With r2SCAN, we obtain for SnHfO$_{3}$ [Pnma] a calculated minimum vertical gap between the valence and conduction bands of 2.21 eV.
Measurements on SiO2 (P42/mnm) find an optical gap of 8.75 eV (single crystal, 290 K, optical absorption threshold). Calculations on silica sodalite (SiO$_{2}$) with HSE06 yield a calculated minimum vertical gap between the valence and conduction bands of 7.17 eV.
Experimentally, SnSe (orthorhombic layered (GeS type), Pnma) has a band gap of 0.8 eV (single crystal, 300 K, optical reflectance). Experimentally, SnSe (orthorhombic layered Pmcn, Pnma) has a smallest direct gap of 1.05 eV (300 K, polarised white-light reflection/transmission). With HSE06, we obtain for beta-tin selenide a calculated minimum vertical gap between the valence and conduction bands of 0.72 eV and a calculated energy gap including spin-orbit interaction of 0.45 eV.
Calculations on TiZrSe$_{4}$ [P2/m] with HSE06 yield a calculated minimum vertical gap between the valence and conduction bands of 0.65 eV.
With HSE06, we obtain for Al2MoO6 [P42/mnm] a calculated minimum vertical gap between the valence and conduction bands of 2.21 eV.
Calculations on Hg$_{2}$AgBSe$_{4}$ [I$\bar{4}$] with HSE06+D3 yield a calculated minimum vertical gap between the valence and conduction bands of 0.77 eV, a calculated energy gap including spin-orbit interaction of 0.66 eV, a density of 7.53 g/cm^3 and a formation energy ΔE$_{cp}$ relative to the most competing phases of 36 meV/atom.
Calculations on Ge11Si5O32 [Cmmm] with HSE06 yield a calculated minimum vertical gap between the valence and conduction bands of 3.81 eV.
With r2SCAN, we obtain for LuLiO$_{2}$ [I4$_{1}$/amd] a calculated minimum vertical gap between the valence and conduction bands of 4.65 eV.
Measurements on Ti2O3 (R-3c) find a density of 4.59 g/cm³ (corundum type, 298 K). Calculations on corundum-type titanium(III) oxide [R$\bar{3}$c] with HSE06 yield a calculated minimum vertical gap between the valence and conduction bands of 1.85 eV, a density of 4.53 g/cm^3 and a formation energy ΔE$_{cp}$ relative to the most competing phases of 26 meV/atom.
With HSE06+D3, we obtain for Ga$_{2}$MgTe$_{4}$ [R$\bar{3}$m] a calculated minimum vertical gap between the valence and conduction bands of 0.80 eV, a calculated energy gap including spin-orbit interaction of 0.50 eV, a density of 5.50 g/cm^3 and a formation energy ΔE$_{cp}$ relative to the most competing phases of 24 meV/atom.
With HSE06, we obtain for Ti$_{4}$Pt$_{3}$CaO$_{12}$ [Im$\bar{3}$] a calculated minimum vertical gap between the valence and conduction bands of 1.94 eV, a calculated energy gap including spin-orbit interaction of 1.78 eV, a density of 7.98 g/cm^3 and a formation energy ΔE$_{cp}$ relative to the most competing phases of 135 meV/atom.
With HSE06, we obtain for PaSr$_{2}$N$_{3}$ [C2/m] a calculated minimum vertical gap between the valence and conduction bands of 2.46 eV and a calculated energy gap including spin-orbit interaction of 2.21 eV.
With HSE06, we obtain for Zn$_{4}$Se$_{3}$F$_{2}$ [I4$_{1}$/amd] a calculated minimum vertical gap between the valence and conduction bands of 2.96 eV.
With HSE06, we obtain for PaS$_{2}$I [Cmcm] a calculated minimum vertical gap between the valence and conduction bands of 0.77 eV and a calculated energy gap including spin-orbit interaction of 0.60 eV.
Calculations on Ga$_{2}$MgSiN$_{4}$ [Pmn2$_{1}$] with HSE06 yield a calculated minimum vertical gap between the valence and conduction bands of 4.53 eV and a calculated energy gap including spin-orbit interaction of 4.45 eV.
Experiment gives Cu2ZnGeS4 (I-42m) a band gap of 2.25 eV (stannite, 300 K, direct). With HSE06, we obtain for stannite copper zinc germanium sulfide a calculated minimum vertical gap between the valence and conduction bands of 1.64 eV and a calculated energy gap including spin-orbit interaction of 1.63 eV.
Calculations on Al$_{6}$Na$_{8}$HSi$_{6}$O$_{26}$F [P1] with HSE06 yield a calculated minimum vertical gap between the valence and conduction bands of 4.96 eV.
Calculations on AlLaN$_{2}$ [P3$_{1}$21] with HSE06 yield a calculated minimum vertical gap between the valence and conduction bands of 3.93 eV.
Calculations on As3S4Cl [Pmn21] with HSE06 yield a calculated minimum vertical gap between the valence and conduction bands of 3.25 eV and a calculated energy gap including spin-orbit interaction of 3.23 eV.
Experimentally, AgGaO2 (R-3m) has a band gap of 2.38 eV (α, delafossite). Experimentally, AgGaO2 (β, cristobalite structure, Pna21) has a band gap of 2.18 eV. Calculations on 3R-silver gallium oxide with HSE06 yield a calculated minimum vertical gap between the valence and conduction bands of 3.47 eV and a calculated energy gap including spin-orbit interaction of 2.04 eV.
With r2SCAN, we obtain for TiMg$_{5}$Sr$_{2}$K$_{2}$Sb$_{8}$O$_{30}$ [P3] a calculated minimum vertical gap between the valence and conduction bands of 3.02 eV.
With HSE06, we obtain for HgH$_{2}$F$_{2}$O [P2$_{1}$] a calculated minimum vertical gap between the valence and conduction bands of 3.48 eV and a calculated energy gap including spin-orbit interaction of 3.37 eV.
In the lab, BeSe (adamantine, F-43m) shows a band gap of 4.3 eV (300 K). In the lab, BeSe (sphalerite, F-43m) shows a density of 4.315 g/cm³. In the lab, BeSe (zincblende, F-43m) shows a smallest direct gap of 5.5 eV (direct gap at zone centre). Calculations on wurtzite beryllium selenide with HSE06 yield a calculated minimum vertical gap between the valence and conduction bands of 4.98 eV, a calculated energy gap including spin-orbit interaction of 3.95 eV, a density of 4.27 g/cm^3 and a formation energy ΔE$_{cp}$ relative to the most competing phases of 7 meV/atom.
Calculations on lead molybdate (PbMoO$_{4}$) [I4$_{1}$/amd] with HSE06 yield a calculated minimum vertical gap between the valence and conduction bands of 3.97 eV and a calculated energy gap including spin-orbit interaction of 3.76 eV.
Calculations on AgYF$_{4}$ [Pnma] with HSE06 yield a calculated minimum vertical gap between the valence and conduction bands of 4.39 eV and a calculated energy gap including spin-orbit interaction of 4.31 eV.
Calculations on ZrSm$_{2}$PbO$_{7}$ [P$\bar{4}$m2] with HSE06 (remark: 4f levels left out) yield a calculated minimum vertical gap between the valence and conduction bands of 3.09 eV.
Calculations on Sc2GeO5 [Pnnm] with HSE06 yield a calculated minimum vertical gap between the valence and conduction bands of 6.06 eV, a density of 3.52 g/cm^3 and a formation energy ΔE$_{cp}$ relative to the most competing phases of 27 meV/atom.
Calculations on CuGe$_{2}$N$_{3}$ [Cmc2$_{1}$] with HSE06 yield a calculated minimum vertical gap between the valence and conduction bands of 1.63 eV and a calculated energy gap including spin-orbit interaction of 1.42 eV.
Calculations on In$_{3}$Sc$_{3}$Se$_{4}$S$_{2}$ [Cmcm] with HSE06 yield a calculated minimum vertical gap between the valence and conduction bands of 0.97 eV and a calculated energy gap including spin-orbit interaction of 0.95 eV.
With r2SCAN+U, we obtain for NaCuO2 [C2/m] a calculated minimum vertical gap between the valence and conduction bands of 1.41 eV.
Calculations on Hf2ZrO6 [P21/c] with HSE06 yield a calculated minimum vertical gap between the valence and conduction bands of 5.52 eV.
Calculations on BeCd$_{2}$O$_{3}$ [Cmc2$_{1}$] with HSE06 yield a calculated minimum vertical gap between the valence and conduction bands of 2.41 eV, a density of 6.47 g/cm^3 and a formation energy ΔE$_{cp}$ relative to the most competing phases of 60 meV/atom.